Simulation summary

| compound | symmetry | system | experiment | method | remark | average volume per atom [Å3/atom] |
|---|---|---|---|---|---|---|
| L12-ordered Pd3Ni | - | - | - | DFT-r2SCAN | doubtful | 14.1 |
| MoVN2 | P-6m2, no. 187 | +1% biaxial strain in the (0001) plane | - | DFT-PBEsol | - | 9.2 |
| InBSb2 | P3m1, no. 156 | - | - | DFT-PBE | - | 26.5 |
| LiZnBiS4 | I-4 | at 0.5 GPa | - | DFT-r2SCAN | - | 23.8 |
| hexagonal zinc selenide | - | - | volume 22.39 Å³/atom (diffraction) | Stillinger-Weber (force field) | - | 22.8 |
| AlB3N4 | Pmm2, no. 25 | - | - | GFN1-xTB (tight binding) | doubtful: it relaxed to a cell whose proportions differ from the given one's by over 8% | 11.5 |
| NiFe4 | Fmmm, no. 69 | - | - | PET-OMat-S (machine-learned potential) | - | 11.4 |
| T-lanthanum cuprate | I4/mmm, no. 139 | - | La2CuO4 (Cmce): volume 13.63 Å³/atom (diffraction) | DFT-r2SCAN | - | 13.5 |